Simulation summary

PBE+U predicts that orthorhombic CoO₄Tl₂ in Cmcm has a lattice constant a of 6.072 Å, a b lattice parameter of 9.777 Å and a c-axis lattice parameter of 6.933 Å.
PBE+D3(BJ) predicts that monoclinic ordered Sb₂S₁.₅Te₁.₅ in C2/m (+1.2% strain applied along the [001] axis) has a lattice constant a of 20.03 Å, a b lattice parameter of 4.062 Å, a c-axis lattice parameter of 6.988 Å, a mass density of 5.657 g cm⁻³, an average nearest-neighbour interatomic distance of 2.775 Å and a d_min(S–first shell) of 2.608 Å.
PBEsol predicts that LuSc5Ta2O14 in C2 (+2.4% biaxial strain in the (001) plane) has a lattice constant a of 10.25 Å, a b lattice parameter of 7.310 Å, a c-axis lattice parameter of 7.037 Å, a mass density of 6.209 g cm⁻³, an average nearest-neighbour interatomic distance of 2.027 Å and a d_min(O–first shell) of 1.907 Å.
PBE+U gives trigonal FeGeKO₄ in P31c a lattice constant a of 5.444 Å and a c-axis lattice parameter of 9.393 Å.
PBE predicts that GaAl2Sb3 in Imm2 (+2% uniaxial strain along [010]) has a lattice constant a of 4.406 Å, a b lattice parameter of 13.47 Å, a c-axis lattice parameter of 6.163 Å, a mass density of 4.438 g cm⁻³, an average nearest-neighbour interatomic distance of 2.697 Å and a d_min(Ga–first shell) of 2.696 Å.
PBE gives cubic B₆Fe₁₈Mn₄Mo in F4̄3m a lattice constant a of 10.53 Å.
PBEsol gives trigonal CoIr₂Ru₃ in P3̄m1 (-0.75% strain applied along the [0001] axis) a lattice constant a of 2.664 Å, a c-axis lattice parameter of 12.80 Å, a mass density of 15.75 g cm⁻³, an average nearest-neighbour interatomic distance of 2.602 Å, a d_min(Co–first shell) of 2.540 Å and a distance from Co to its farthest first-shell neighbor of 2.664 Å.
PBE gives monoclinic AlGa₃In₄N₇P in Pm a lattice constant a of 8.128 Å, a b lattice parameter of 3.458 Å, a c-axis lattice parameter of 8.342 Å, a mass density of 5.846 g cm⁻³, an average nearest-neighbour interatomic distance of 2.044 Å and a ∠(a, c) of the conventional cell of 92.92 °.
In experiments on MgCo6Ge6 (P6/mmm), a = 5.071, c = 7.745 Å (diffraction). PBE gives MgCo6Ge6 in P6/mmm a lattice constant a of 5.066 Å and a c-axis lattice parameter of 7.716 Å.
PBE+D3(BJ) predicts that GaB3N2P2 in P21/m has a lattice constant a of 5.309 Å, a b lattice parameter of 3.026 Å, a c-axis lattice parameter of 13.13 Å, a mass density of 3.025 g cm⁻³, an average nearest-neighbour interatomic distance of 1.690 Å and a ∠(a, c) of the conventional cell of 90.83 °.
r2SCAN predicts that orthorhombic ordered Sc₀.₇₅Al₀.₂₅N in Pmmm has a lattice constant a of 3.107 Å, a b lattice parameter of 4.451 Å, a c-axis lattice parameter of 6.212 Å, a mass density of 4.211 g cm⁻³, an average nearest-neighbour interatomic distance of 2.166 Å and a d_min(N–first shell) of 2.123 Å.
PBE+D3(BJ) predicts that hexagonal ReS₈Ti₂W in P6̄m2 ((0001) biaxial strain, ε = +1.6%) has a lattice constant a of 3.284 Å, a c-axis lattice parameter of 23.32 Å, a mass density of 5.505 g cm⁻³, an average nearest-neighbour interatomic distance of 2.418 Å, a d_min(Ti–first shell) of 2.415 Å and a distance from Ti to its farthest first-shell neighbor of 2.432 Å.
PBEsol predicts that tetragonal CaHf₂S₆W₂ in P4/mmm (P = 15 GPa) has a lattice constant a of 4.660 Å, a c-axis lattice parameter of 8.540 Å, a mass density of 8.571 g cm⁻³, an average nearest-neighbour interatomic distance of 2.437 Å, a d_min(Ca–first shell) of 2.990 Å and a distance from Ca to its farthest first-shell neighbor of 3.295 Å.
PBEsol gives Sn2GeSi in Pmm2 a lattice constant a of 4.230 Å, a b lattice parameter of 4.286 Å, a c-axis lattice parameter of 6.086 Å, a mass density of 5.090 g cm⁻³ and an average nearest-neighbour interatomic distance of 2.551 Å.
PBEsol predicts that Mg7Sn in P-6m2 (remark: doubtful: the k-mesh, or the interpolation on it, may be too coarse) has a lattice constant a of 6.266 Å and a c-axis lattice parameter of 5.288 Å.
When LaO3Sc (perovskite, Pnma) at ambient pressure is measured, the density is 5.786 g/cm³ (from unit-cell volume). PBEsol predicts that tetragonal LaO₃Sc in I4/mcm (P = 10 GPa) has a lattice constant a of 5.531 Å, a c-axis lattice parameter of 8.016 Å, a mass density of 6.281 g cm⁻³, an average nearest-neighbour interatomic distance of 2.104 Å, a d_min(La–first shell) of 2.431 Å and a distance from La to its farthest first-shell neighbor of 2.431 Å.